Computed values

orthorhombic GeSe, two-dimensional structure, 4 layers by HSE06@PBE → theoretical energy band gap 1.31 eV [experiment: GeSe (Pnma): band gap 1.26 eV (nanostructure, 4 layers, diffuse reflectance)]
F6Rb2Sn (10-10) [P-3m1], 10.7 Å film by hybrid DFT (HSE06) → theoretical energy band gap 7.57 eV
OZn by GLLB-SC → theoretical energy band gap 2.25 eV [experiment: band gap 3.3 eV (hexagonal)]
Sc3InN4 [I4/mmm], (100) surface, 11.3 Å film by HSE03 → theoretical energy band gap 2.09 eV
cuprite (Cu2O) by PBE+D3 → theoretical energy band gap 0.49 eV [experiment: band gap 2.17 eV (cubic cuprite, 4 K, optical spectroscopy)]
Ga2BAs3 [P3m1], (11-20) surface, 5.8 Å film by hybrid DFT (HSE06) → theoretical energy band gap 0.70 eV
Au4Cu [C2/m], (001) surface, 11.7 Å film by DFT (PBEsol) → theoretical energy band gap 0.00 eV
perovskite BaO3Sn by DFT (r2SCAN) → theoretical energy band gap 1.55 eV [experiment: band gap 3.1 eV (perovskite)]
Cu2Sb2Sr (1 0 0) [P4/nmm], 11.5 Å film by vdW-DF → theoretical energy band gap 0.00 eV [experiment: bulk Cu2Sb2Sr (P4/nmm): band gap 0 eV (a metal, no gap)]
BrMg2P [R3m] by PBE0@PBE → theoretical energy band gap 1.85 eV
graphite (C) [P63/mmc], two-dimensional structure, 5 layers by non-SCC DFTB+LJ (tight binding) → theoretical energy band gap 0.00 eV [experiment: C (P63/mmc): band gap 0.0 eV (film, 1 layer, electrical transport in field-effect transistors)]
NiSi, (001) film, about 11 Å thick by DFT (PBEsol) → theoretical energy band gap 0.00 eV
CoFe (0 1 0) [P21/m], 16.0 Å film by DFT (PBEsol) → theoretical energy band gap 0.00 eV [experiment: bulk CoFe (phase not stated): band gap 0 eV (metallic, no gap)]
θ-Al2Cu (1 0 1), 7.6 Å film by DFT (PBE) → theoretical energy band gap 0.00 eV [experiment: bulk Al2Cu (Al2Cu type, I4/mcm): band gap 0 eV (a metal, no gap)]
Sn2SiGeSe8, sheet by DFT (PBE) → theoretical energy band gap 0.17 eV
tetragonal O3SrTi (1 0 0) [I4/mcm], 8.3 Å film by HSE03 → theoretical energy band gap 3.64 eV [experiment: bulk O3SrTi (perovskite, I4/mcm): band gap 3.22 eV (single crystal, 8 K, photoluminescence)]